Within HSEsol, ZrSn₃O₈ (space group P2, #3) is found to have a theoretical lowest direct bandgap of 3.761 eV.

Within PBE+D3(BJ), ilmenite-type ZnSnO3 (space group R-3) is found to have a theoretical lowest direct bandgap of 1.558 eV. Experimentally, ZnSnO3 (R-3) has an optical gap of 3.7 eV (at an unstated temperature, by optical absorption).

SnSiO4 (space group Cc) (-1% uniaxial strain along [100]) was studied in HSE06@PBE, where its theoretical lowest direct bandgap equals 4.623 eV.

BaAl₂ZrO₆ (space group P2₁/m, #11) was studied in HSE06@PBE, where its theoretical lowest direct bandgap equals 4.419 eV.

Within PBEsol+D3(BJ), chloromagnesite (MgCl₂) ((0001) biaxial strain, ε = +1%) is found to have a theoretical lowest direct bandgap of 5.333 eV. In experiments on unstrained MgCl2 (R-3m), the band gap is 9.2 eV.

Within HSE06+D4, Al₃PAs₂ (space group Imm2, #44) is found to have a theoretical lowest direct bandgap of 2.257 eV.

Al2SeS (space group P-6m2) (+0.8% biaxial strain in the (0001) plane) was studied in GW (G0W0@PBE), where its theoretical lowest direct bandgap equals 3.402 eV.

CdZnSSe (space group P3m1, #156) ((0001) biaxial strain, ε = -2.4%) was studied in PBE+D3(BJ), where its theoretical lowest direct bandgap equals 1.148 eV. Measurements on Cd0.5Zn0.5S0.5Se0.5 (wurtzite, P63mc) find a band gap of 2.43 eV (film, 300 K, optical transmission).

theta-Al₂O₃ was studied in GLLB-SC, where its theoretical lowest direct bandgap equals 8.484 eV. As measured, Al2O3 (α, corundum, R-3c) has a band gap of 8.75 eV.

Within LDA, Ba₂H₃NO₆ (space group P6̄2m, #189) ((0001) biaxial strain, ε = +1.2%) is found to have a theoretical lowest direct bandgap of 2.605 eV.

Within LDA, antifluorite K₂Te is found to have a theoretical lowest direct bandgap of 2.300 eV.

Within PBE, GeSiO₄ (space group P2₁, #4) ((001) biaxial strain, ε = +1.5%) is found to have a theoretical lowest direct bandgap of 3.949 eV.

Within B3LYP, Ti₂N₂O (space group Cmc2₁, #36) is found to have a theoretical lowest direct bandgap of 3.738 eV.

Within HSE06@PBE, GeBi₃SbTe₇ (space group P3m1, #156) ((0001) biaxial strain, ε = +2.4%) is found to have a theoretical lowest direct bandgap of 0.618 eV.

Within PBEsol, Li2ZrWO6 (space group R3) (-1.5% biaxial strain in the (0001) plane) is found to have a theoretical lowest direct bandgap of 3.271 eV.

CdZnS₂ (space group P3m1, #156) was studied in HSE06@PBE, where its theoretical lowest direct bandgap equals 2.313 eV.

Within HSE06@PBE, cubic pyrochlore Pb₂Ta₂O₇ is found to have a theoretical lowest direct bandgap of 3.116 eV.

Within HSE06@PBE, Ga₃AsP₂O₁₂ (space group C2, #5) is found to have a theoretical lowest direct bandgap of 6.023 eV.

Within GW (G0W0@LDA), orthorhombic KNbO₃ (under uniaxial strain of -2% in the [100] direction) is found to have a theoretical lowest direct bandgap of 5.018 eV.

Within PBE, LiSrLaTi₃O₉ (space group P3m1, #156) is found to have a theoretical lowest direct bandgap of 2.340 eV.

Within PBEsol, MgBi₂TiO₆ (space group R3̄, #148) ((0001) biaxial strain, ε = +3%) is found to have a theoretical lowest direct bandgap of 2.538 eV.

Within B3LYP, w-BN is found to have a theoretical lowest direct bandgap of 10.39 eV. In the lab, BN (hexagonal (h-BN), P63/mmc) shows a smallest direct gap of 6.4 eV (film, 300 K, photocurrent spectroscopy).

ScGe₂TaO₆ (space group Fm3̄m, #225) (pressurized to 12 GPa) was studied in PBE, where its theoretical lowest direct bandgap equals 1.824 eV.

Within PBE+D3(BJ), In₅P₄As (space group R3m, #160) (remark: doubtful: the gap is so narrow that the bands may be crossed or inverted) is found to have a theoretical lowest direct bandgap of 0.085 eV.

PbCd₂Se₃ (space group Imm2, #44) was studied in HSE06, where its theoretical lowest direct bandgap equals 2.413 eV.

PbSnO₃ (space group Pm3̄m, #221) (cell parameters taken from PbTiO₃) was studied in HSE06, where its theoretical lowest direct bandgap equals 4.141 eV. Experimentally, unstrained PbSnO3 (Fd-3m) has a band gap of 2.8 eV (powder, UV-vis diffuse reflectance).

Within HSE03, a two-dimensional crystal of CdSnCl₄ is found to have a theoretical lowest direct bandgap of 4.170 eV.

MnPSe₃ (space group R3̄, #148) (pressurized to 2 GPa) was studied in HSE06, where its theoretical lowest direct bandgap equals 2.056 eV and its largest on-site spin moment equals 4.426 Bohr magnetons. Experimentally, MnPSe3 (R-3) at ambient pressure has an optical gap of 2.27 eV (at an unstated temperature, by optical absorption) and an ordered moment of 3.6 μB (for Mn, 1.5 K, neutron powder diffraction).

MgZn₂O₃ (space group Imm2, #44) was studied in revTPSS, where its theoretical lowest direct bandgap equals 1.411 eV. In experiments on MgZn2O3 (alloy, P63mc), the band gap is 3.99 eV (film, optical transmission).

Within HSE06@PBE, rhombohedral In₂O₃ ((0001) biaxial strain, ε = +2%) is found to have a theoretical lowest direct bandgap of 2.256 eV. In the lab, unstrained In2O3 (cubic, Ia-3) shows a band gap of 2.8 eV (direct).

Al2PAs (space group R3m) (at 0.5 GPa) was studied in HSE06, where its theoretical lowest direct bandgap equals 2.957 eV.

Within PW91, TlGaSeTe (space group Fmmm) is found to have a theoretical lowest direct bandgap of 0.343 eV.